Calculated properties

| formula | space group | system | method | result | measured |
|---|---|---|---|---|---|
| TaFe4As2 | P42/mnm | double counting: fixed, kelvin: 600 | PBEsol+DMFT at 600 K with a fixed double counting, paramagnetic | energy gap from paramagnetic DMFT 0.0 eV; DMFT mass renormalization 2.5; Sommerfeld coefficient γ per formula unit from DMFT 101.2 mJ/(mol K²); largest screened local moment along one axis from paramagnetic DMFT 1.1 μB; maximum root-mean-square z component of the instantaneous local moment in DMFT 2.04 μB | - |
| La2Co3O2Se4 | P-4m2, No. 115 | - | DFT (r2SCAN) | cell volume per atom 20.7 Å³ per atom | - |
| TlTaBr6 | F-43m | - | rev-vdW-DF2 | magnetization M 0.00 Bohr magnetons per atom | - |
| Ta2BC | Pmmn, No. 59 | - | DFT (r2SCAN) | magnetization M 0.00 Bohr magnetons per atom | - |
| Li3AlN2 | Ibam | - | DFT (r2SCAN) | cell volume per atom 9.2 Å³ per atom | Li3AlN2 (Ia-3): volume = 8.87 Å³/atom (diffraction) |
| Bi2MnGaO6 | Cm, No. 8 | - | r²SCAN+U+rVV10 | cell volume per atom 12.8 Å³ per atom | - |
| Cs2NaNiF6 | C2/m, No. 12 | - | r²SCAN+U | cell volume per atom 16.6 Å³ per atom | - |
| Na3CoO4 | Pmn21, No. 31 | - | r²SCAN+U | enthalpy of formation -1.29 eV/atom | - |
| LiLu3Mg2Ga3 | Amm2, No. 38 | - | DFT (r2SCAN) | incompressibility 64 GPa | - |
| Na2Y2CdTe5 | P3m1 | - | hybrid DFT (HSE06) | theoretical bandgap 1.81 eV | - |
| NaFeSe2 | I-42d, No. 122 | - | r²SCAN linear response, mean field | Néel temperature in the mean-field approximation (linear response) 1322 K | - |
| Ca2NiO2Cl2 | I4/mmm, No. 139 | - | r²SCAN+U+rVV10 | largest local moment 1.60 μB; magnetization 0.00 T; magnetic energy difference ΔE = E_other − E_FM (lowest-energy other order) -126 meV per magnetic atom | - |
| AuIn2 | P63/mmc, No. 194 | - | DFT (r2SCAN) | enthalpy of formation -0.18 eV/atom | AuIn2 (Fm-3m): formation enthalpy = -18 kcal/mol (298.15 K) |
| YCuZn | Pnma, No. 62 | - | DFT (r2SCAN) | density ρ 6.50 g/cc; cohesive energy (E_coh) 3.51 eV/atom; electronic density of states at the Fermi level N(E_F) 0.63 per eV per atom | - |
| KYbMg2O4 | P4/mmm | - | DFT (PBEsol) | PBEsol E_g of the non-f bands at the Hubbard-I valence 0.8 eV | - |
| NaCaYF6 | Imm2 | - | DFT (r2SCAN) | modulus of rigidity (G) 38 GPa; E-modulus 98 GPa | - |
| cotunnite HfO2 | Pnma | compare: structure | DFT (PBE) | volume per atom (PBE) 10.17 Å³ per atom; GGA-PBE formation energy E_form -3.323 eV/atom | HfO2 (P21/c): volume = 11.53 Å³/atom (diffraction); HfO2 (hafnia): formation enthalpy = -1113 kJ/mol (298.15 K) |
| LaScSe3 | Pnma | - | r²SCANh | theoretical direct gap E_g^dir 0.71 eV; density ρ 5.67 g/cc; ΔE vs. competing phases 32 meV/atom | - |
| ordered W0.5Mo0.5O3 | Pmn21, No. 31 | - | DFT (PBE) | density ρ 5.47 g/cc; ΔE vs. competing phases 4 meV/atom; cohesive energy (E_coh) 6.23 eV/atom | - |
| Sr4O2TeSe | P4mm | - | r²SCAN+rVV10 | cell volume per atom 25.6 Å³ per atom | - |
| RbBaInTe3 | Cmcm, No. 63 | - | DFT (PBE) | enthalpy of formation -1.06 eV/atom | - |
| MoIrAl | F-43m, No. 216 | - | r²SCAN+D4 | enthalpy of formation -0.42 eV/atom | - |
| Cs2MnBr5 | P4/mmm | - | r²SCAN+U+rVV10 | theoretical direct gap E_g^dir 0.68 eV | - |
| ZrVAs | I4/mmm, No. 139 | - | DFT (r2SCAN) | cell volume per atom 16.6 Å³ per atom | - |